compound & space group & system & method & remark & m$_e$* [mₑ] & observed \\
\hline
SrZrO3 & Pnma & +0.75% uniaxial strain along [010] & DFT (PBEsol) & doubtful & 0.69 & - \\
tetragonal Pb$_2$HfTiO$_6$ & P4/mmm & - & WC & doubtful & 0.75 & - \\
trigonal ordered Hf$_{0.5}$Ti$_{0.5}$S$_2$ & P-3m1 & +2.4% uniaxial strain along [0001], other dimensions held & optB88-vdW & - & 0.79 & - \\
orthorhombic germanium difluoride (GeF$_2$) & Pnma & +3% uniaxial strain along [010] & rev-vdW-DF2 & - & 1.04 & - \\
tetragonal YBiV$_2$O$_8$ & I-4 & - & DFT (PBEsol) & - & 2.17 & - \\
tetragonal Pb$_2$HfSnO$_6$ & P4mm & - & rSCAN & - & 0.34 & - \\
Pb3ZrSn2O9 & P4/mmm & - & r2SCAN meta-GGA & - & 0.36 & - \\
W2Se3Te & P3m1 & at 8 GPa & mBJ & - & 0.42 & - \\
cubic zinc telluride & - & +3.6% biaxial strain in the (001) plane, other dimensions held & WC & - & 0.05 & unstrained ZnTe (F-43m): electron mass 0.124 m_e \\
K3Ta2NbO9 & P4/mmm & +4.5% shear strain between [100] and [001] & r2SCAN meta-GGA & - & 0.44 & - \\
hexagonal MoSeTe & P6$_3$mc & at 2 GPa & DFT-LDA & - & 0.49 & - \\
tetragonal rutile tin dioxide & - & - & r2SCAN meta-GGA & - & 0.22 & electron mass 0.3 m_e (density-of-states) \\
tetragonal YAlN$_2$ & P4/mmm & - & rSCAN & - & 0.13 & - \\
thortveitite-type indium germanate & - & +3.6% shear strain between [100] and [010] & DFT (PBEsol) & - & 0.23 & - \\
SnPSe3 & C2/m & - & rev-vdW-DF2 & doubtful: the gap is so narrow that the bands may be inverted & 0.19 & - \\
Y2TaNbO8 & C2 & - & RPBE & - & 3.27 & - \\
orthorhombic AlB$_3$N$_4$ & Imm2 & at 1.5 GPa & rev-vdW-DF2 & - & 0.57 & - \\
monoclinic Sc$_4$GeO$_8$ & C2/m & - & DFT (PBEsol) & - & 0.82 & - \\
tetragonal Ba$_2$ZrHfO$_6$ & P4/mmm & on the lattice of Ba2ZrTiO6 & DFT (PBE) & - & 0.45 & - \\
perovskite potassium zinc fluoride & - & -0.75% uniaxial strain along [001] & DFT (PBEsol) & - & 0.44 & - \\
orthorhombic ordered Ga$_{0.75}$Al$_{0.25}$P & Amm2 & +2% biaxial strain in the (001) plane, other dimensions held & DFT (PBE) & - & 0.11 & - \\
cubic Cs$_2$PbSnBr$_6$ & Fm-3m & +0.8% uniaxial strain along [001] & revTPSS & doubtful: the result may have an error that comes from the set-up or the analysis & 0.19 & - \\
hexagonal boron nitride (BN) & P6$_3$/mmc & +2.4% biaxial strain in the (0001) plane & r2SCAN meta-GGA & - & 0.57 & - \\
B1 silver chloride & - & -1.5% uniaxial strain along [110] & rSCAN & - & 0.28 & unstrained AgCl (Fm-3m): electron mass 0.302 m_e \\
hexagonal B$_4$N$_3$P & P-6m2 & - & DFT-LDA & - & 0.08 & - \\
orthorhombic Pb$_2$CdAs$_2$ & Cmc2$_1$ & +1.5% shear strain between [100] and [001] & DFT (PBE) & doubtful & 0.33 & - \\
orthorhombic NaCuH$_2$S$_2$ & Pccm & +0.5% biaxial strain in the (010) plane & r2SCAN meta-GGA & - & 0.42 & - \\
monoclinic TiGe$_3$O$_8$ & C2/m & - & mBJ & - & 1.65 & - \\
monoclinic ZnHfSi$_2$O$_7$ & C2 & - & DFT-LDA & - & 0.51 & - \\
rhombohedral yttrium orthoaluminate (YAlO$_3$) & R3 & - & DFT (PBE) & - & 0.53 & - \\
clinopyroxene MgGeO3 & C2/c & - & PBEsol+D3(BJ) & - & 0.34 & - \\
monoclinic Sc$_3$AlGaN$_5$ & Cm & - & DFT (PBE) & - & 0.36 & - \\